| crystal | space group | case | measured | functional | remark | result |
|---|---|---|---|---|---|---|
| ScCuAl2 | P4/mmm | - | - | AM05 | - | energy of formation -0.36 eV/atom |
| Na2BeGeSe3S | P1 | -0.75% biaxial strain in the (001) plane | - | GGA-PBEsol | - | lowest optical phonon at the zone centre (negative if imaginary) 61.61 cm⁻¹; mean electronic relative permittivity 5.828; long-wavelength refractive index (mean over directions) 2.414 |
| LaBiTiAlO6 | #146 | - | - | r²SCAN | - | largest spin moment on one atom 0.676 μB |
| Ba3FeNb2O9 | P-3m1 | - | - | r²SCAN | - | theoretical band gap 0.00 eV |
| Al4BN5 | #160 | - | - | SevenNet-0 (machine-learned potential) | - | volume 9.8 Å³/atom |
| NbCu2Al | #194 | - | - | r²SCAN-L | - | density of states within about 0.2 eV of the Fermi level 0.328 states/eV per atom |
| delafossite CuGaO2 | R-3m | - | band gap = 2.55 eV (powder, optical absorption) | LDA+U | - | theoretical band gap 1.20 eV |
| w-boron nitride | #186 | +1% biaxial strain in (11-20), no Poisson relaxation | BN (hexagonal (layered), P63/mmc): smallest direct gap = 6.42 eV (film, 300 K, photocurrent excitation spectroscopy) | r²SCAN | - | theoretical smallest direct gap 8.832 eV |
| Ru3ZnSi2 | #123 | - | - | r²SCAN | - | density of states within about 0.4 eV of the Fermi level 0.527 states/eV per atom |
| chalcopyrite zinc silicon nitride | - | at p = 1.5 GPa | - | HSE | - | theoretical band gap 4.60 eV |
| LuCaPO | #166 | - | - | PBEsol+D3(BJ) | - | mean electron mass 1.60 m_e |
| Sc2Ru3In | Cmmm | - | - | HSE | - | lowest optical phonon at the zone centre (negative if imaginary) 99.67 cm⁻¹ |
| BaAu | #194 | - | - | r²SCAN | - | energy of formation -0.68 eV/atom |
| platinum | #166 | - | - | SCAN | - | density of states within about 0.2 eV of the Fermi level 1.425 states/eV per atom; mean Fermi velocity 4.566 10⁵ m/s |
| Hf4PdIn | P2/m | - | - | BEEF-vdW | - | density of states within about 0.4 eV of the Fermi level 0.803 states/eV per atom |
| RuPSe | #14 | at p = 6 GPa | - | GGA-PBEsol | without LO-TO splitting | top optical phonon 414 cm-1 |
| A7 phosphorus | #166 | - | bulk modulus = 46 GPa (rhombohedral, powder, high-pressure phase, extrapolated to zero pressure, diamond anvil XRD) | PET-OMAD-S (machine-learned potential) | - | bulk modulus 71 GPa |
| In3PAs2 | #139 | - | - | MACE-MPA-0 (machine-learned potential) | - | elastic constant C44 20.74 GPa; Poisson's ratio (Hill average) 0.314; longitudinal speed of sound in a polycrystal 4.066 km/s; transverse speed of sound in a polycrystal 2.119 km/s; elastic Debye temperature 249.7 K |
| Rb2LiSbCl6 | #225 | in the Rb2LiAlCl6 lattice | - | HSE | - | theoretical smallest direct gap 4.261 eV |
| TiWAl | Cmcm | - | - | r²SCAN+SOC | - | volume 15.6 Å³/atom |
| Rb3WO3F3 | #146 | in the K3WO3F3 lattice | - | HSE06+BSE | - | binding energy of the lowest direct exciton 3.174 eV; energy of the lowest bright exciton 4.614 eV; refractive index at 589 nm with excitons 1.719 |
| Ag2ZnTiS4 | I-4 | - | - | r²SCAN+SOC | - | mean electron mass 0.84 m_e |
| LaPt3 | #221 | in the LaSn3 lattice | - | WC+SOC | doubtful | mean Fermi velocity 2.614 10⁵ m/s |
| lanthanum oxide | #132 | - | La2O3 (P-3m1): electronic permittivity = 4 (from refractive index squared), refractive index = 2.03 (at 589 nm) | r²SCAN | - | mean electronic relative permittivity 4.194; long-wavelength refractive index (mean over directions) 2.048 |